First-principles data

Calculations on orthorhombic MgSiN2 ([100] axis strained uniaxially by +1.2%) with PBEsol (remark: without LO-TO splitting) yield a top zone-centre optical mode of 944 cm⁻¹. In experiments on unstrained MgSiN2 (wurtzite-derived orthorhombic, Pna21), the highest zone-centre phonon is 1026 cm⁻¹ (powder, Raman).